Computed values

In experiments on NaNbO3 (Pbcm), the volume is 11.88 Å³/atom (diffraction). sodium metaniobate in Amm2, No. 38 was studied in r2SCAN meta-GGA, where its cell volume per atom equals 12.4 Å3/atom.
GeNb2O8Zr in Pmm2, No. 25 was studied in PET-OMat-S (machine-learned potential), where its cell volume per atom equals 11.2 Å3/atom.